Computed values

the Mn-Fe-Pt-Ni compound MnFePtNi5 (No. 123) was studied in PET-OMat-S (machine-learned potential), where its bulk modulus equals 106 GPa.
the Ti-Ta-W compound TiTa2W6 (No. 162) was studied in EAM (force field), where its bulk modulus equals 242 GPa.
When La2O3 (P-3m1) is measured, the bulk modulus is 102 GPa (powder, high-pressure X-ray diffraction). lanthanum oxide (No. 62) was studied in PBEsol, where its bulk modulus equals 107 GPa.
Within MACE-MPA-0 (machine-learned potential), the Mo-Al compound MoAl5 (No. 155) is found to have a bulk modulus of 142 GPa.
K4CdAs2 (R-3m) was studied in r²SCAN, where its bulk modulus equals 16 GPa.
diphosphorus trisulfide (No. 62) was studied in PET-OMat-S+D3(BJ) (machine-learned potential), where its bulk modulus equals 23 GPa.
Within r²SCAN, the Fe-Co-Pd compound Fe9Co2Pd (No. 123) is found to have a bulk modulus of 186 GPa.
the Co-Pt-Ni compound Co2Pt3Ni2 (No. 160) was studied in MACE-MPA-0 (machine-learned potential), where its bulk modulus equals 218 GPa.
Within PBEsol, the Hf-Fe-Rh-Al compound HfFeRhAl (No. 216) is found to have a bulk modulus of 203 GPa.
the Ru-Mn compound Ru7Mn3 (No. 156) was studied in PET-OMat-S (machine-learned potential), where its bulk modulus equals 295 GPa.
Within SevenNet-l3i5 (machine-learned potential), manganese silicon nitride (No. 166) (remark: not the ground state; doubtful: it relaxed to a cell whose proportions differ from the given one's by over 8%) is found to have a bulk modulus of 152 GPa.
the potassium gadolinium ruthenium oxide KGdRu2O6 (No. 123) was studied in SevenNet-l3i5 (machine-learned potential), where its bulk modulus equals 177 GPa.
Ga2NP (No. 31) was studied in PBEsol, where its bulk modulus equals 115 GPa.
Within SevenNet-l3i5 (machine-learned potential), δ-NbNi3 is found to have a bulk modulus of 199 GPa.
the Zr-Fe-Cu compound Zr3FeCu (No. 69) was studied in PET-OMat-S (machine-learned potential), where its bulk modulus equals 101 GPa.
Within r²SCAN, the Nb-W compound NbW2 (No. 227) is found to have a bulk modulus of 258 GPa.
Al2STe2 (No. 44) was studied in PBEsol, where its bulk modulus equals 25 GPa.
the Sc-Co-Cu compound Sc3CoCu2 (No. 123) was studied in MACE-MPA-0 (machine-learned potential), where its bulk modulus equals 88 GPa.
Within LDA, the zinc hafnium fluoride ZnHfF6 (No. 163) is found to have a bulk modulus of 63 GPa.
Within EAM (force field), the Ag-Ni compound Ag7Ni2 (No. 139) is found to have a bulk modulus of 110 GPa.
Within SevenNet-l3i5 (machine-learned potential), the hafnium platinum silicide HfPtSi (No. 189) is found to have a bulk modulus of 189 GPa.
ordered Sr0.25Ca0.75Ag (No. 156) was studied in r²SCAN, where its bulk modulus equals 26 GPa.
Within PET-OMat-S (machine-learned potential), the Ti-Mo-Ni-Ru compound TiMoNiRu5 (No. 25) is found to have a bulk modulus of 243 GPa.
Within r²SCAN+rVV10, Hg8Te3Se5 (Cm) is found to have a bulk modulus of 21 GPa.